Calculated properties

Task: estimate the PBE+D3(BJ) result for ZrPtS4 (zirconium platinum sulfide) (space group P2/m).
Answer: calculated E_gap 0.59 eV

Q: What does PBE give for a (001)-oriented surface of MgGeO3 (space group C2/m) (17.2 Å thin film)?
A: The conduction band minimum below the vacuum level is 4.83 eV.

Q: What does PBE give for WSSe (space group P3m1)?
A: The calculated E_gap is 0.42 eV.
When WSSe (P3m1) is measured, the optical gap is 1.9 eV (film, 1 layer, 0 K, photoluminescence).

Task: estimate the LDA result for a sheet of As2S3 (space group P-1) (2 layers) (remark: doubtful: it includes the strain energy of another functional's geometry).
Answer: energy of cleavage 0.25 J/m2

Task: estimate the GFN1-xTB (tight binding) result for Si5GeC4 (space group Cm) (remark: doubtful: it relaxed to a cell whose proportions differ from the given one's by over 8%).
Answer: electronic density of states near the Fermi level (within about 0.4 eV) 0.151 states/eV per atom, highest zone-center phonon frequency of the computed cell 933.2 cm^-1 and alloy formation enthalpy from the Cm parent compounds Si3C2 and Ge3C2 34.98 meV per atom

Task: estimate the PBEsol result for the (110) surface of Sc3Al2N5 (space group I4/mmm) (6.5 Å film).
Answer: surface energy 1.17 J/m2

Task: estimate the PBEsol result for WSiC2 (space group R3m).
Answer: electronic density of states near the Fermi level (within about 0.4 eV) 0.404 states/eV per atom

Task: estimate the PBEsol result for a (111)-oriented surface of L12 Pd3Fe (8.8 Å thin film).
Answer: surface energy 1.73 J/m2

Q: What does PBE give for MgIrAl2 intermetallic (space group Fm-3m)?
A: The cell parameter a is 6.209 Å.

Q: What does PBE give for Cu2SO5 (space group C2/m)?
A: The ΔHf is -0.89 eV per atom.
Experiment gives it a formation enthalpy of -223.8 kcal/mol (single crystal, 298 K).

Task: estimate the r²SCAN result for a neutral Au antisite on the Zn site (AuZn) (next to 2 Al, 4 Au and 4 Zn) in Au4Al5Zn3 intermetallic (space group P-42m) (24 atoms per supercell, pure elements as reference) (remark: doubtful: it includes the strain energy of another functional's geometry).
Answer: E_form 0.28 eV

Q: What does PBEsol give for a film, in (010) orientation, of PtNiSi2 (platinum nickel silicide) (~12 Å thick, indexed on the ordered crystal's axes, outermost Pt replaced by Ir)?
A: The electronic density of states near the Fermi level (within about 0.2 eV) is 0.358 states/eV per atom.

Task: estimate the PBEsol result for a (100)-oriented surface of CuCrF4 (copper chromium fluoride) (space group Cmmm) (13.5 Å thin film).
Answer: surface energy 1.06 J/m2

Q: What does PBE give for a (100)-oriented surface of Pd2Ni3 intermetallic (space group C2/m) (3.7 Å thin film)?
A: The mean nearest-neighbour (NN) spacing is 2.503 Å, the film thickness (nucleus to nucleus) is 2.852 Å and the shortest nearest-neighbor distance is 2.500 Å.

Q: What does PBE+D3 give for a sheet of SnCuO2 (space group P4mm) (2 layers) (remark: doubtful)?
A: The electronic density of states near the Fermi level (within about 0.2 eV) is 0.261 states/eV per atom.

Q: What does HSE06@PBE give for the (010) surface of MgBe3O4 (space group Cm) (4.3 Å film)?
A: The conduction band minimum below the vacuum level is 1.90 eV.

Q: What does HSE06@PBE give for Sb2SeSTe (space group P2/m)?
A: The calculated lowest direct band-gap energy E_dir is 0.827 eV.

Q: What does r²SCAN give for the (001) surface of rock-salt ZrN (space group Fm-3m) (6.8 Å film) (remark: doubtful: it includes the strain energy of another functional's geometry)?
A: The surface energy is 1.50 J/m2.

Task: estimate the HSE06@PBE result for a two-dimensional crystal of SnSSe (space group C2/m) (1 layer thick).
Answer: conduction band minimum below the vacuum level 5.11 eV

Q: What does PET-OMAD-S (machine-learned potential) give for Y2Sc3In3N8 (yttrium scandium indium nitride) (space group Cmm2)?
A: The ΔHf is -1.15 eV per atom.

Task: estimate the PBEsol result for a neutral O vacancy in GeFe2O4 (space group Fd-3m) (28-atom cell, from the pure elements).
Answer: E_form 2.88 eV

Q: What does SevenNet-0+D3(BJ) (machine-learned potential) give for a (11-20)-oriented surface of Ga5P2As3 (space group R3m) (5.9 Å thin film)?
A: The surface energy is 0.87 J/m2.

Q: What does PBEsol give for Al2AsSb (space group P-4m2)?
A: The cell parameter a is 4.181 Å, the lattice parameter c is 5.920 Å, the ρ is 4.021 g/cm³, the mean nearest-neighbour (NN) spacing is 2.531 Å and the average distance d_avg from Al to the 4 nearest atoms is 2.563 Å.

Q: What does PBEsol give for Si3Ge5 (space group P-43m)?
A: The volume is 21.8 A^3/atom.

Q: What does PBEsol give for Ba2SrTi3O9 (barium strontium titanium oxide) (space group Cmmm)?
A: The volume is 12.3 A^3/atom.

Task: estimate the HSE06 result for anatase TiO2.
Answer: calculated lowest direct band-gap energy E_dir 3.919 eV
Experiment gives it a smallest direct gap of 3.98 eV (anatase, experiment quoted from earlier work).

Task: estimate the LDA result for a Rh-for-Ru substitution (RhRu) in EuRu4P12 (europium ruthenium phosphide) (space group Im-3) (1 of 8 replaced).
Answer: total magnetization of the cell 13.14 μB and maximum local spin moment 6.581 μB

Q: What does PBEsol give for a (010)-oriented surface of Ga4As3Sb (space group Cm) (8.2 Å thin film)?
A: The E_vac − E_VBM is 5.07 eV.

Q: What does PBEsol give for MgCd3O4 (magnesium cadmium oxide) (space group Pm-3m)?
A: The volume is 12.4 A^3/atom.

Q: What does LDA give for a Sn-for-In substitution (SnIn) (next to 1 As and 3 P) in In2GaAsP2 (space group Cc) (25% Sn doping)?
A: The calculated highest occupied to lowest unoccupied eigenvalue gap is 0.000 eV.

Task: estimate the PBEsol result for a (111)-oriented surface of γ-Ni (18.0 Å thin film).
Answer: mean nearest-neighbour (NN) spacing 2.438 Å, film thickness (nucleus to nucleus) 15.93 Å and shortest nearest-neighbor distance 2.427 Å

Q: What does PBE give for WP (space group P-6m2) (remark: doubtful: it includes the strain energy of another functional's geometry)?
A: The ΔHf is -0.38 eV per atom.